Computed values

tetragonal perovskite BaTiO$_3$, based on the r2SCAN crystal structure
functional: CAM-B3LYP
calculated bandgap: 6.40 eV
experiment: band gap 3.3 eV

Na3Li(SO4)2·6H2O in R3c
functional: r²SCAN0
orientation-averaged shear modulus G: 16.6 GPa
Young's modulus (isotropic average): 42.9 GPa
isotropic transverse contraction ratio: 0.293
c$_{11}$: 59.0 GPa
c$_{12}$: 24.0 GPa
c$_{13}$: 21.3 GPa

FeSi-type CrSi
functional: DFT (PBE)
Cr spin magnetic moment m$_s$: 0.30 μB

filled skutterudite PrFe$_4$P$_{12}$
functional: DFT (PBE)
orientation-averaged shear modulus G: 118 GPa
Young's modulus (isotropic average): 282 GPa
isotropic transverse contraction ratio: 0.200
c$_{11}$: 322 GPa
c$_{12}$: 74.1 GPa
c$_{13}$: 74.1 GPa

Br8 Nb3 in R$\bar{3}$m, rhombohedral
functional: HSEsol
lattice parameter a: 7.017 Å
cell length c: 40.604 Å
experiment: a = 7.08, c = 38.975 Å (β)

spinel ZnCo$_2$O$_4$
functional: r²SCAN+rVV10
enthalpy of formation: -1.55 eV atom⁻¹

cubic Rb$_2$TeBr$_6$, cell and ions relaxed in r2SCAN+rVV10
functional: evGW0
calculated bandgap: 3.45 eV
experiment: optical gap 2.19 eV (optical)

Cl2 Cr1 in Pnnm, orthorhombic
functional: vdW-DF-cx
calculated E$_g$^dir: 0.85 eV

D019 Sc$_3$In
functional: optB88-vdW
enthalpy of formation: -0.31 eV atom⁻¹

zero-dimensional perovskite Cs$_4$PbBr$_6$ in R$\bar{3}$c, rhombohedral
functional: HSE06, corrected for spin-orbit coupling
enthalpy of formation: -1.69 eV atom⁻¹

Re1 Si1 in P2$_1$3, cubic
functional: DFT (PBE)
cell volume per atom: 13.8 A^3/atom
experiment: volume 13.61 Å³/atom (diffraction)

Ir1 S2 in Pnma, orthorhombic, based on the r2SCAN crystal structure
functional: mTASK
calculated E$_g$^dir: 0.99 eV
experiment: optical gap 0.9 eV (300 K, direct)

BeTe in F-43m
functional: r2SCAN meta-GGA
lattice parameter a: 5.667 Å
experiment: a = 5.61 Å (sphalerite)

mullite-type Bi$_2$Fe$_4$O$_9$
functional: r2SCAN meta-GGA
enthalpy of formation: -1.55 eV atom⁻¹

chalcopyrite ZnGeAs2 in I-42d
functional: r²SCAN+D4
enthalpy of formation: -0.23 eV atom⁻¹
experiment: formation enthalpy -73.2 kJ/mol

Re2O7 in P212121
functional: r²SCAN0
lattice parameter a: 5.441 Å
length of lattice vector b: 12.556 Å
cell length c: 15.394 Å
experiment: a = 5.448, b = 12.508, c = 15.196 Å (diffraction, on the paper's own axes)